First-principles data

| Compound | Symmetry | Case | Functional | Remark | Calculated band gap [eV] | lab value |
|---|---|---|---|---|---|---|
| (010)-oriented C3 Nb1 Ta2 surface | Immm | 9.0 Å thick | r2SCAN | - | 0.00 | - |
| halite (NaCl) | - | - | PBE | - | 5.04 | band gap = 8.5 eV (rock-salt, approximate) |
| (112̄0)-oriented CuPt-ordered In₀.₅Ga₀.₅P surface | R3m | 6.1 Å thick | GLLB-SC | - | 1.44 | bulk In0.5Ga0.5P (CuPt-ordered, R3m): band gap = 1.85 eV (298 K, ordered alloy, smallest gap observed) |
| Na3LiH4 | Pm-3m | - | PBEsol | - | 3.40 | - |
| Br1 Cd1 N1 Zn1 | R3m | - | revPBE+D3(BJ) | - | 0.00 | - |
| InAlN2 | Pmc21 | (010) surface, 17.4 Å film | HSE06@PBE | - | 1.98 | Al0.5In0.5N (alloy, wurtzite, P63mc): optical gap = 2.56 eV (film, sputtered on sapphire, degenerate n-type 10^20-10^21 cm-3, Burstein-Moss shifted) |
| orthorhombic GeS | - | two-dimensional crystal, 1L nanosheet | HSE06 | - | 2.45 | GeS (Pnma): band gap = 1.6 eV (nanostructure, 60 layers, absorption edge) |
| Mg2PCl | P3m1 | (11-20) surface, 7.9 Å film | HSE06@PBE | - | 2.29 | - |
| HfSnS4 | Imma | - | LDA | - | 0.15 | - |
| ordered AlP₀.₂₅As₀.₇₅ | Amm2 | - | r2SCAN | - | 1.63 | - |
| Sb1 Th1 | - | (001)-oriented slab, film thickness ~13 Å | PBEsol | - | 0.00 | - |
| (100)-oriented As1 Ga1 In2 P2 surface | Imm2 | 6.2 Å thick | LDA | - | 0.60 | - |
| (111)-oriented Li2 O1 surface | Fm3̄m | 15.9 Å thick | HSE06@PBE | - | 4.33 | bulk Li2 O1 (Fm-3m): band gap = 8.0 eV |
| TiPdAlAs | Pmn21 | - | PBE | - | 0.00 | - |
| (112̄0)-oriented wurtzite MgSe surface | P6₃mc | 4.2 Å thick | HSE06@PBE | - | 4.01 | bulk MgSe (zinc blende, F-43m): band gap = 4.05 eV (300 K) |
| (112̄0)-oriented ordered Cd₀.₅Zn₀.₅O surface | P3m1 | 5.1 Å thick | HSE03 | - | 2.29 | - |
| Te2 W1 | R3m | - | GLLB-SC | - | 1.33 | Te2 W1 (Pmn21): band gap = 0.07 eV (nanostructure, 1 layer, micro-focus laser ARPES at 30-40 K) |
| Ba2SrZrSn2O9 | P3m1 | - | PBE0@PBE | - | 4.89 | - |
| ordered Ge₀.₂₅Si₀.₇₅ | Pmn2₁ | - | HSE06@PBE | - | 0.94 | - |
| (0001)-oriented lonsdaleite Ge surface | - | hydrogen-terminated film, 13.4 Å thick | HSE06 | - | 0.60 | - |
| Sb2 Se2 Te1 | R3m | two-dimensional crystal, number of layers: 2 | HSE06@PBE | - | 0.56 | - |
| ordered Sn₀.₅Ge₀.₅Se | Pmc2₁ | two-dimensional crystal, 1L nanosheet | LDA | - | 0.95 | - |
| (100)-oriented Au2 Cu2 In1 Sn1 surface | I4mm | 8.0 Å thick | PBEsol | - | 0.00 | - |
| Hf1 Ni1 Si1 | - | (110)-oriented slab, thickness: approx. 10 Å, indexing: ordered cell, substitution: V for outermost Hf | PBEsol | - | 0.00 | - |
| Al1 B3 Ga2 N3 P3 | P31m | - | HSE06@PBE | - | 1.54 | - |
| PdPtS2 | - | (100) film, about 9 Å thick ({101} on the underlying tetragonal axes), with O for the outermost S | PBE | doubtful: the gap is so narrow that the bands may be crossed or inverted | 0.06 | - |
| (112̄0)-oriented LiNbO3-type LiTaO₃ surface | - | 10.4 Å thick | PBE0@PBE | - | 5.97 | bulk LiTaO3 (R3c): band gap = 4.7 eV |
| FePtNi | P3m1 | (11-20) surface, 6.7 Å film | LDA | - | 0.00 | - |
| In1 N1 | - | (110)-oriented slab, ca. 8 Å thick, outermost indium exchanged for titanium | PBEsol | - | 0.00 | - |
| Ag3 Mg1 | I4/mmm | - | r2SCAN | - | 0.00 | - |
| Ruddlesden-Popper Sr2TiO4 | I4/mmm | (001) surface, 12.5 Å film | WC | - | 1.97 | Sr2TiO4 (I4/mmm): optical gap = 3.46 eV (from a Tauc plot for an indirect gap, at an unstated temperature, by diffuse reflectance, on a powder) |
| NaLi2Sc3N3Cl3 | Cm | (010) surface, 10.0 Å film | HSEsol | - | 3.46 | - |